PET-OMAD-S (machine-learned potential) predicts that Sc2PdCu (Fm-3m) has a volume of 17.0 Å³/atom. GGA-PBEsol gives InAl4NSb4 (I-4) (pressurized to 1 GPa) a bulk modulus of 71 GPa. SevenNet-l3i5 (machine-learned potential) gives mercury magnesium sulfide (Hg5Mg2S7) (R-3m) a lowest optical phonon at the zone centre (negative if imaginary) of -94.88 cm⁻¹. r²SCAN gives cobalt platinum iridium silicide (Co2Pt5Ir3Si5) (R3m) a density of 13.01 g/cm³, a mean distance to the nearest neighbour of 2.411 Å, a lattice constant a of 3.668 Å, a lattice constant c of 59.48 Å and a mean distance from the Ir site to its 8 nearest neighbours of 2.627 Å. r²SCAN+D3(BJ) gives AgSb2F12 (P-1) ((001) biaxial strain, ε = -0.8%) a volume of 13.9 Å³/atom. As measured, unstrained AgSb2F12 (P-1) has a volume of 14.65 Å³/atom (diffraction). PET-OMat-S (machine-learned potential) predicts that barium copper oxide (BaCu3O4) (Cmmm) (uniaxial [100] strain of -0.75%) has a volume of 15.5 Å³/atom. Experimentally, unstrained BaCu3O4 (Cmmm) has a volume of 14.97 Å³/atom (diffraction). PET-OMat-S (machine-learned potential) gives the Mn-Pd-Ni compound MnPd2Ni (P4/mmm) (remark: not the ground state) a shear modulus (Hill average) of 47.84 GPa, a Young's modulus (Hill average) of 125.3 GPa, an elastic constant C11 of 166.8 GPa, an elastic constant C12 of 48.09 GPa, an elastic constant C13 of 106.4 GPa and an elastic constant C33 of 145.4 GPa. HSEsol predicts that the Cr-Ru-Ir-Ga compound CrRuIrGa (R3m) has a largest spin moment on one atom of 2.645 μB. vdW-DF-cx gives calcium tin oxide (CaSn2O5) (C2/c) a hole mass (harmonic mean over directions) of 2.197 m_e. HSE gives the Ag-Tl compound Ag7Tl (Fm-3m) a lowest optical phonon at the zone centre (negative if imaginary) of 55.44 cm⁻¹. vdW-DF2 gives In4AlP3Bi2 (I-4m2) an elastic constant C44 of 22.10 GPa, a Poisson's ratio (Hill average) of 0.294, a longitudinal speed of sound in a polycrystal of 3.421 km/s, a transverse speed of sound in a polycrystal of 1.847 km/s and an elastic Debye temperature of 191.9 K. HSE predicts that GeSe2 (P4_12_12) has an onset of strong absorption (10 per μm) of 2.736 eV, a reflectance at 589 nm of 24.89 %, a refractive index at 589 nm of 2.991, an extinction coefficient at 589 nm of 0.000, a refractive index at 193 nm of 1.981 and an extinction coefficient at 193 nm of 1.786. Experimentally, GeSe2 (phase not stated) has a refractive index of 2.65 (at 589 nm, least principal value).